compound & symmetry & case & functional & calculated energy band gap [eV] & experiment \\
\hline
TiSn₂As₄ & I4/mmm & - & r2SCAN+rVV10 & 0.0 & - \\
RbSc(CO₃)₂ & C2/c & - & HSE06 hybrid DFT & 5.7 & - \\
InTaO & C2/m & - & r2SCAN meta-GGA & 0.0 & - \\
GaTi2SbO8 & P2/m & - & r2SCANh & 3.4 & - \\
YHfGe2N5 & Pmc21 & - & r2SCAN meta-GGA & 1.9 & - \\
ordered Rb₀.₅K₀.₅S & P-62m & - & GW (G0W0@HSE06) & 4.3 & - \\
Sr3LaWN5 & P-1 & - & r2SCAN meta-GGA & 1.6 & - \\
Ti₄Ta₇Mn & P4₂/mmc & - & r2SCAN meta-GGA & 0.0 & - \\
Sc₃BSe₆ & P31m & - & r2SCAN+rVV10 & 1.2 & - \\
BaB₃C₂N & Cmcm & - & r2SCAN meta-GGA & 0.0 & - \\
Y₂HfFe₆Ru₃B₆ & R-3m & - & r2SCAN meta-GGA & 0.0 & - \\
BaPbO3 & Imma & - & HSE06 hybrid DFT & 0.5 & - \\
berlinite-type boron phosphate & - & - & GW (G0W0@r2SCAN) & 11.0 & - \\
Ni₄GeAs & Pnma & - & r2SCAN meta-GGA & 0.0 & - \\
ordered HgGe₀.₅Si₀.₅As₂ & I-4 & - & r2SCAN+rVV10 & 0.0 & - \\
copper metaborate & P-1 & - & r2SCAN+U & 2.0 & CuB2O4 (I-42d): optical gap 3.8 eV (onset of charge-transfer absorption; weaker crystal-field absorption at 1.35-2.5 eV) \\
rubidium stannate & Cmcm & - & HSE06 hybrid DFT & 3.9 & - \\
La2MgNiO5 & P-6m2 & - & r2SCAN+U & 2.1 & - \\
LaTh₂Os₂Ga₂ & Immm & - & r2SCAN meta-GGA & 0.0 & - \\
LaTcO₂N & Pnma & - & HSE06 hybrid DFT & 1.3 & - \\
MgNb₂Ru₂Se₈ & C2/m & without spin polarization & r2SCAN+rVV10 & 0.4 & - \\
MgRu₂Te₅ & Cmc2₁ & - & r2SCAN+rVV10 & 0.0 & - \\
Li₃CaMnN₃ & R-3 & - & r2SCAN meta-GGA & 1.5 & band gap 1.19 eV (powder, diffuse reflectance) \\
La₃O₅ & P6₃/mcm & - & r2SCAN meta-GGA & 0.9 & - \\
Ba₁₂Lu₅Bi₉O₄₂ & C2/m & - & DFT-LDA & 0.2 & - \\
Ca2Gd2O5 & C2/m & - & r2SCAN meta-GGA & 3.7 & - \\
Cs₂KZrSF₅ & I4mm & - & HSE06 hybrid DFT & 4.8 & - \\
CaYAl₂Ta₄O₁₂ & Pmmm & - & r2SCANh & 0.0 & - \\
CdFe₂OTe₃ & Pmc2₁ & - & HSE06 hybrid DFT & 0.8 & - \\
AgMn₂AlTe₄ & P-4m2 & - & HSE06 hybrid DFT & 1.4 & - \\
Zr₂GeO₂ & Pmma & - & r2SCAN meta-GGA & 0.0 & - \\
Ba₂ZnZrS₅ & Pnma & - & r2SCAN meta-GGA & 0.9 & - \\